RhPt in #166 by DFT (PBEsol) → a 2.725 Å, unit-cell parameter c 13.31 Å, crystal density 17.34 g/cc, nearest-neighbor distance averaged over all atoms 2.720 Å, shortest Rh–neighbor distance in the first coordination shell 2.720 Å, distance from Rh to its farthest first-shell neighbor 2.725 Å
ZrNiSi$_2$ in #31, ε$_{biax}$ = -0.8% in the (001) plane by DFT (PBE) → a 3.846 Å, cell length b 5.670 Å, unit-cell parameter c 5.264 Å, crystal density 5.963 g/cc, nearest-neighbor distance averaged over all atoms 2.455 Å, shortest Si–neighbor distance in the first coordination shell 2.349 Å
Cd$_5$Se$_2$Te$_3$ in #119, at a pressure of 1 GPa by DFT (PBE) → a 4.539 Å, unit-cell parameter c 31.80 Å, crystal density 5.591 g/cc, nearest-neighbor distance averaged over all atoms 2.759 Å, shortest Cd–neighbor distance in the first coordination shell 2.690 Å, distance from Cd to its farthest first-shell neighbor 2.828 Å
ZrTi$_3$Si$_4$ in #11 by r2SCAN meta-GGA → a 6.648 Å, cell length b 3.676 Å, unit-cell parameter c 10.17 Å, crystal density 4.637 g/cc, nearest-neighbor distance averaged over all atoms 2.503 Å, ∠(a, c) of the conventional cell 90.65 °
PdPt$_2$Te$_3$ in #36, ε$_{biax}$ = +1% in the (001) plane by DFT (PBE) → a 4.300 Å, cell length b 22.46 Å, unit-cell parameter c 5.628 Å, crystal density 10.75 g/cc, nearest-neighbor distance averaged over all atoms 2.812 Å, shortest Pd–neighbor distance in the first coordination shell 2.811 Å
MoReSe$_4$ in #187, at a pressure of 3 GPa by rev-vdW-DF2 → a 3.250 Å, unit-cell parameter c 12.53 Å, crystal density 8.661 g/cc, nearest-neighbor distance averaged over all atoms 2.528 Å, shortest Se–neighbor distance in the first coordination shell 2.527 Å, distance from Se to its farthest first-shell neighbor 2.530 Å
Ir$_2$PtNiSi$_4$ in #6 by r2SCAN meta-GGA → a 5.386 Å, cell length b 3.475 Å, unit-cell parameter c 5.980 Å, crystal density 11.13 g/cc, nearest-neighbor distance averaged over all atoms 2.377 Å, ∠(a, c) of the conventional cell 90.11 °
In6WO12 in R-3, +1.5% biaxial strain in the (0001) plane by DFT (PBEsol) → a 9.654 Å, unit-cell parameter c 8.826 Å, crystal density 7.445 g/cc, nearest-neighbor distance averaged over all atoms 2.036 Å, shortest W–neighbor distance in the first coordination shell 1.932 Å, distance from W to its farthest first-shell neighbor 1.932 Å [measured: unstrained In6WO12 (rhombohedral, R-3): a = 9.48, c = 8.941 Å (powder, X-ray diffraction)]
Ni$_3$Cu$_3$Sn$_2$ in #160, at a pressure of 10 GPa by DFT (PBEsol) → a 4.118 Å, unit-cell parameter c 20.23 Å, crystal density 10.13 g/cc, nearest-neighbor distance averaged over all atoms 2.512 Å, shortest Ni–neighbor distance in the first coordination shell 2.505 Å, distance from Ni to its farthest first-shell neighbor 2.548 Å
Ge3Si2C in Cm by DFT (PBEsol) → a 10.39 Å, cell length b 3.627 Å, unit-cell parameter c 12.09 Å, crystal density 4.175 g/cc, nearest-neighbor distance averaged over all atoms 2.120 Å, ∠(a, c) of the conventional cell 92.69 °
HfZr$_3$O$_8$ in #115 by DFT (PBE) → a 3.614 Å, unit-cell parameter c 10.54 Å, crystal density 7.001 g/cc, nearest-neighbor distance averaged over all atoms 2.076 Å
CrNb3S6 in P6322, spins ferromagnetic by DFT (PBEsol) → a 5.706 Å, unit-cell parameter c 11.89 Å, crystal density 5.182 g/cc, nearest-neighbor distance averaged over all atoms 2.393 Å [measured: CrNb3S6 (hexagonal Nb3CoS6 type, P6322): a = 5.741, c = 12.101 Å (powder x-ray diffraction)]
Ge2SbAsTe5 in P3m1, +1% biaxial strain in the (0001) plane by rev-vdW-DF2 → a 4.254 Å, unit-cell parameter c 16.72 Å, crystal density 6.208 g/cc, nearest-neighbor distance averaged over all atoms 2.969 Å, shortest Ge–neighbor distance in the first coordination shell 2.974 Å, distance from Ge to its farthest first-shell neighbor 3.024 Å
CaGd2HgO5 in I4/mcm by PBE+U → a 6.632 Å, unit-cell parameter c 12.34 Å
TaNb$_3$C$_3$ in #160, ε$_{biax}$ = +1% in the (0001) plane by DFT (PBE) → a 3.171 Å, unit-cell parameter c 30.56 Å, crystal density 9.280 g/cc, nearest-neighbor distance averaged over all atoms 2.208 Å, shortest Ta–neighbor distance in the first coordination shell 2.155 Å, distance from Ta to its farthest first-shell neighbor 2.155 Å
GeTaCSn in #156, at a pressure of 6 GPa by DFT (PBEsol) → a 3.213 Å, unit-cell parameter c 15.62 Å, crystal density 9.137 g/cc, nearest-neighbor distance averaged over all atoms 2.280 Å, shortest C–neighbor distance in the first coordination shell 2.011 Å, distance from C to its farthest first-shell neighbor 2.189 Å
VTi$_2$ZrN$_4$ in #10, ε$_{biax}$ = +1% in the (010) plane by DFT (PBEsol) → a 5.262 Å, cell length b 3.010 Å, unit-cell parameter c 5.316 Å, crystal density 6.151 g/cc, nearest-neighbor distance averaged over all atoms 2.120 Å, shortest Ti–neighbor distance in the first coordination shell 2.086 Å
Bi$_2$Sb$_2$S$_3$Te$_3$ in #160, ε$_{biax}$ = +1% in the (001) plane by PBE+D3(BJ) → a 4.176 Å, unit-cell parameter c 56.46 Å, crystal density 6.660 g/cc, nearest-neighbor distance averaged over all atoms 2.921 Å, shortest Bi–neighbor distance in the first coordination shell 2.776 Å, distance from Bi to its farthest first-shell neighbor 3.036 Å
PbTl$_2$GeTe$_2$, 2D slab by DFT (PBEsol) → a 4.428 Å, nearest-neighbor distance averaged over all atoms 2.787 Å, thickness excluding van der Waals radii 9.190 Å, shortest Tl–neighbor distance in the first coordination shell 2.655 Å, distance from Tl to its farthest first-shell neighbor 2.902 Å
ErVPdGa$_3$ in #63 by DFT (PBE) → a 4.207 Å, cell length b 15.85 Å, unit-cell parameter c 6.376 Å
GeSnO$_2$ in #129, at a pressure of 8 GPa by rev-vdW-DF2 → a 3.652 Å, unit-cell parameter c 8.353 Å, crystal density 6.657 g/cc, nearest-neighbor distance averaged over all atoms 2.107 Å, shortest O–neighbor distance in the first coordination shell 2.081 Å, distance from O to its farthest first-shell neighbor 2.183 Å
HgZnS$_2$ in #3, +1.2% strain applied along the [001] axis by DFT (PBEsol) → a 6.785 Å, cell length b 3.874 Å, unit-cell parameter c 9.062 Å, crystal density 6.903 g/cc, nearest-neighbor distance averaged over all atoms 2.381 Å, shortest S–neighbor distance in the first coordination shell 2.293 Å
PbSi$_3$C$_2$Ge$_2$ in #156, at a pressure of 15 GPa by DFT (PBEsol) → a 3.049 Å, unit-cell parameter c 14.17 Å, crystal density 6.709 g/cc, nearest-neighbor distance averaged over all atoms 2.097 Å, ⟨d⟩ from the Pb site to its 10 NNs 3.029 Å
NbIr₂BiS₈ in Pmn2₁, +1% biaxial strain in the (001) plane by r2SCAN+D3(BJ) → a 3.606 Å, cell length b 12.17 Å, unit-cell parameter c 11.37 Å, crystal density 6.275 g/cc, nearest-neighbor distance averaged over all atoms 2.419 Å, shortest S–neighbor distance in the first coordination shell 2.310 Å
LaLuO$_3$ in #156, +0.8% strain applied along the [0001] axis by DFT (PBE) → a 3.757 Å, unit-cell parameter c 6.044 Å, crystal density 8.131 g/cc, distance from O to its farthest first-shell neighbor 3.136 Å, average Poisson strain -0.174 %
Zn$_4$InCrO$_7$ in #194 by PBE+U → a 3.337 Å, unit-cell parameter c 33.44 Å
Gd$_3$Hf$_2$AuBi$_3$ in #193 by PBE+U → a 9.325 Å, unit-cell parameter c 6.216 Å
GeSi$_5$C$_5$Sn in #146, ε$_{biax}$ = +2% in the (0001) plane by DFT (PBE) → a 5.843 Å, unit-cell parameter c 16.25 Å, crystal density 4.062 g/cc, nearest-neighbor distance averaged over all atoms 1.983 Å, shortest Sn–neighbor distance in the first coordination shell 2.227 Å, distance from Sn to its farthest first-shell neighbor 2.304 Å
PbSiCSn in #156 by rev-vdW-DF2 → a 3.356 Å, unit-cell parameter c 26.51 Å, crystal density 7.051 g/cc, nearest-neighbor distance averaged over all atoms 2.340 Å
Si$_5$Ge$_3$ in #215, ε$_{biax}$ = -2.4% in the (111) plane by DFT (PBE) → a 5.495 Å, crystal density 3.589 g/cc, nearest-neighbor distance averaged over all atoms 2.361 Å, shortest Ge–neighbor distance in the first coordination shell 2.381 Å, distance from Ge to its farthest first-shell neighbor 2.413 Å, strain along the (111) plane normal 0.952 %
W3MoO12 in P4/mmm by DFT (PBEsol) → a 7.607 Å, unit-cell parameter c 3.804 Å, crystal density 6.332 g/cc, nearest-neighbor distance averaged over all atoms 1.900 Å, shortest Mo–neighbor distance in the first coordination shell 1.897 Å, distance from Mo to its farthest first-shell neighbor 1.902 Å
MgCdHgTe$_3$ in #156 by DFT (PBEsol) → a 4.593 Å, unit-cell parameter c 11.19 Å, crystal density 5.850 g/cc, nearest-neighbor distance averaged over all atoms 2.803 Å